Calculated properties

Ca8Pd6CuAg in No. 42, biaxially strained by -1.5% in the (100) plane
functional: CHGNet 0.3.0 (machine-learned potential)
volume: 23.9 Å³/atom

HfTiVSe6 in No. 8, +1.5% uniaxial strain parallel to [010]
functional: r2SCAN+D3(BJ)
volume: 22.6 Å³/atom

CuGaF4 in No. 215, at 4 gigapascals
functional: DFT-r2SCAN
remark: doubtful
volume: 13.7 Å³/atom

Pb2Cd3SeTe4 in No. 107, at 1.5 gigapascals
functional: SOGGA11
volume: 28.4 Å³/atom

SrPdFeAl5 in No. 44
functional: DFT-r2SCAN
volume: 18.6 Å³/atom

Y2In4O9 in No. 8, biaxially strained by -1% in the (001) plane
functional: PET-MAD-S 1.6 (machine-learned potential)
volume: 12.6 Å³/atom

ZnSe in No. 87
functional: DFT-PBEsol
volume: 26.8 Å³/atom
lab value: ZnSe (F-43m): volume 22.55 Å³/atom (diffraction)

In7Pb5 in No. 25, biaxially strained by +0.75% in the (001) plane
functional: DFT-PBEsol
volume: 27.8 Å³/atom

Au2CuSb4 in No. 166
functional: DFT-HSE06
volume: 23.8 Å³/atom

Sb2STe2 in No. 8, at 3 gigapascals
functional: PET-OMAD-S+D3(BJ) (machine-learned potential)
volume: 24.7 Å³/atom

hcp Hf
functional: SevenNet-0 (machine-learned potential)
volume: 22.5 Å³/atom
lab value: volume 22.35 Å³/atom (diffraction)

CdCu7O8 in No. 156, biaxially strained by -1.5% in the (0001) plane
functional: DFT-r2SCAN
volume: 11.6 Å³/atom

CeAg2In Heusler compound
functional: OFR2
remark: doubtful
volume: 21.8 Å³/atom
lab value: volume 22.45 Å³/atom (diffraction)

Ti3W2Rh in No. 139, ordered I4/mmm structure with 56% unlike-atom pairs
functional: DFT-r2SCAN
volume: 15.5 Å³/atom

Cu3NO3Se in No. 161
functional: MACE-MPA-0 (machine-learned potential)
volume: 13.1 Å³/atom

LaLuAl2O6 in No. 123, at 6 gigapascals
functional: DFT-HSE06
volume: 10.0 Å³/atom

La2AsSe in No. 15
functional: DFT-PBEsol
volume: 27.9 Å³/atom

C20H14N2 in P-1, at 3 GPa
functional: PET-OMat-S+D3(BJ) (machine-learned potential)
remark: doubtful: it relaxed to a cell whose proportions differ from the given one's by over 8%
volume: 7.9 Å³/atom
lab value: C20H14N2 (P-1) at ambient pressure: volume 9.23 Å³/atom (293 K, diffraction)

Ga4AlN2As3 in No. 160
functional: DFT-r2SCAN
volume: 17.7 Å³/atom

HfTiSnS6 in No. 148, ordered R-3 structure with 0% unlike-atom pairs
functional: MACE-MPA-0+D3(BJ) (machine-learned potential)
remark: doubtful: it relaxed to a cell whose proportions differ from the given one's by over 8%
volume: 20.8 Å³/atom

C4H2N4S4 in No. 15, at 1.5 gigapascals
functional: DFT (LDA)
volume: 12.2 Å³/atom
lab value: C4H2N4S4 (C2/c) at ambient pressure: volume 15.05 Å³/atom (291 K, diffraction)

LiSb3O4F2 in No. 38
functional: DFT-PBEsol
remark: doubtful: two programs disagree under PBEsol
volume: 15.6 Å³/atom

Ba3Sc2HfO9 in P-3m1, +1% biaxial strain in the (0001) plane
functional: DFT-r2SCAN
volume: 14.8 Å³/atom

CsMg3CdP3 in No. 25
functional: DFT-r2SCAN
volume: 25.4 Å³/atom